| Crystal | Symmetry | System | measured | Theory | Remark | Result |
|---|---|---|---|---|---|---|
| Au3CuSn4 | P2/m | -2.4% biaxial strain in the (010) plane, other dimensions held | - | PW91 | - | mean density of states in a window of roughly ±0.2 eV centred on E$_F$ 0.317 states/eV per atom |
| orthorhombic Au1 Ir1 Li1 | Imma, #74 | - | - | PET-OMat-S (machine-learned potential) | - | V/N 17.9 Å³/atom |
| rhombohedral I1 O3 Rb1 | R3m, #160 | - | band gap 4.0 eV (powder) | LDA | - | calculated minimum vertical band gap 2.740 eV |
| ZrAsBr | - | sheet, -1.2% uniaxial strain in its plane, at right angles to a shortest lattice vector | - | LDA | doubtful | IP 5.23 eV |
| orthorhombic silicon(IV) oxide | Pna2$_1$, #33 | +1.2% uniaxial strain parallel to [010] | unstrained SiO2 (P3221): volume 12.58 Å³/atom (298 K, diffraction) | PBEsol | - | V/N 15.4 Å³/atom |
| Li3AlN2 | I41/amd | - | Li3AlN2 (Ia-3): volume 8.87 Å³/atom (diffraction) | PBEsol | - | V/N 10.3 Å³/atom |
| hexagonal pentafluorophosphorane | P6$_3$/mmc, #194 | - | - | HSE06@PBE | - | calculated band gap 10.09 eV |
| rhombohedral ordered AlP$_{0.5}$As$_{0.5}$ | R3m, #160 | - | - | GFN1-xTB (tight binding) | - | second-order elastic constant C$_{44}$ 29.35 GPa; VRH Poisson's ratio 0.290; hardness (Vickers, empirical estimate) 5.069 GPa; isotropic aggregate V$_P$ 6.055 km/s; transverse wave speed c$_T$ in a polycrystalline solid 3.294 km/s; Debye temperature (elastic) 393.7 K |
| monoclinic Al1 Ga1 N8 Y6 | C2/m, #12 | - | - | PET-OMAD-S (machine-learned potential) | - | formation energy from the elements -1.50 eV/atom |
| trigonal tellurium | P3$_1$21, #152 | biaxially strained by +3.6% in the (0001) plane | unstrained Te (P3221): highest zone-centre phonon 141 cm⁻¹ (Raman at room temperature) | LDA | without LO-TO splitting | maximum zone-center phonon frequency (no LO-TO splitting) 130 cm^-1 |
| tetragonal As1 Cu1 Si1 Zr1 | P4/nmm, #129 | biaxially strained by -1% in the (001) plane | - | r²SCAN | - | V/N 16.0 Å³/atom |
| trigonal Al1 As5 Bi1 Ga5 | P3m1, #156 | - | - | PBEsol | without LO-TO splitting | maximum zone-center phonon frequency (no LO-TO splitting) 355 cm^-1 |